Calculated properties

Ga₂PbBr₆ (space group R3, no. 146), -3% biaxial strain in the (0001) plane by HSE06+D3 => average volume per atom 33.9 Å^3/atom
SrCa₂In₂As₄ (space group C2/m, no. 12) by r2SCAN meta-GGA => average volume per atom 29.2 Å^3/atom
TiPdSn (space group P6₃/mmc, no. 194) by SCAN+rVV10 => average volume per atom 17.2 Å^3/atom
Ta₂AsPO₁₀ (space group P-4m2, no. 115) by SevenNet-0 (machine-learned potential) => average volume per atom 12.8 Å^3/atom
ZnInAsS (space group R3m, no. 160) by HSE06 hybrid DFT => average volume per atom 24.5 Å^3/atom
Fe₃CoNi₂Zn₂N₂ (space group Fmmm, no. 69) by r2SCAN+rVV10 => average volume per atom 10.6 Å^3/atom
PtAu (space group R-3m, no. 166) by MS2 => average volume per atom 15.8 Å^3/atom
t-selenium by r2SCAN+D3(BJ) (remark: doubtful: it relaxed to a cell whose proportions differ from the given one's by over 8%) => average volume per atom 27.1 Å^3/atom [experimental value: volume 27.26 Å³/atom (diffraction)]
NaClF (space group I4/mmm, no. 139) by DFT-LDA => average volume per atom 15.8 Å^3/atom
MgCu₂WO₆ (space group R3, no. 146) by r2SCAN meta-GGA => average volume per atom 10.6 Å^3/atom
ordered Hg₀.₅Zn₀.₅Se (space group P3m1, no. 156) by HSE06 hybrid DFT => average volume per atom 26.3 Å^3/atom
CuC2P3 (space group Cmcm) by rVV10 => average volume per atom 16.9 Å^3/atom
Ge₃In₂S₆ (space group R3m, no. 160) by rVV10 => average volume per atom 22.7 Å^3/atom
SrCaAu2Zn2 (space group C2/m) by HSE06 hybrid DFT => average volume per atom 24.1 Å^3/atom
Ca₂Au₃Ga (space group Pmm2, no. 25) by GGA-PBEsol => average volume per atom 21.4 Å^3/atom
MoTa₂VC₃ (space group R3m, no. 160) by SevenNet-0 (machine-learned potential) => average volume per atom 11.7 Å^3/atom
ordered W₀.₅Mo₀.₅SeS (space group P1, no. 1) by HSE06+D3(BJ) => average volume per atom 17.8 Å^3/atom
CdGa₄Bi₄Se (space group R3m, no. 160) by DFT-LDA => average volume per atom 30.0 Å^3/atom
Zr2AgIn (space group Pmmm) by PET-OMAD-S (machine-learned potential) => average volume per atom 20.1 Å^3/atom
SrCaZn (space group P4/nmm, no. 129) by GGA-PBEsol => average volume per atom 33.2 Å^3/atom
TiIr3 (space group P63/mmc) by MACE-MPA-0 (machine-learned potential) => average volume per atom 14.5 Å^3/atom [experimental value: TiIr3 (Pm-3m): volume 14.21 Å³/atom (diffraction)]
ordered Sc₁.₅Ga₀.₅YN₃ (space group P-6m2, no. 187) by rev-vdW-DF2 => average volume per atom 14.4 Å^3/atom
TiNbZr₄Zn₆ (space group I4/mmm, no. 139) by GGA-PBEsol => average volume per atom 17.0 Å^3/atom
lanthanum orthoantimonate (space group I4₁/a, no. 88) by SevenNet-l3i5 (machine-learned potential) => average volume per atom 14.6 Å^3/atom
CdPb₂As₂ (space group R-3m, no. 166) by rev-vdW-DF2 => average volume per atom 26.9 Å^3/atom
NiO (space group R-3m) by r2SCAN meta-GGA => average volume per atom 9.0 Å^3/atom [experimental value: NiO (Fm-3m): volume 9.08 Å³/atom (diffraction)]
TaNi₂Al (space group P4/mmm, no. 123) by r2SCAN+rVV10 => average volume per atom 12.7 Å^3/atom
anti-rutile dititanium nitride by GGA-PBEsol => average volume per atom 12.0 Å^3/atom [experimental value: volume 12.37 Å³/atom (diffraction)]
PbSn4SeTe4 (space group I4mm) by HSE06 hybrid DFT => average volume per atom 32.1 Å^3/atom
ordered BeSnP₁.₅As₀.₅ (space group C2, no. 5), +1.2% biaxial strain in the (001) plane by SevenNet-0+D3(BJ) (machine-learned potential) => average volume per atom 20.1 Å^3/atom
Mo₄Al₃Pt (space group Cmm2, no. 35) by r2SCAN+SOC => average volume per atom 15.2 Å^3/atom
Al₄B₂As₃Sb₃ (space group P3m1, no. 156) by r2SCAN+SOC => average volume per atom 23.1 Å^3/atom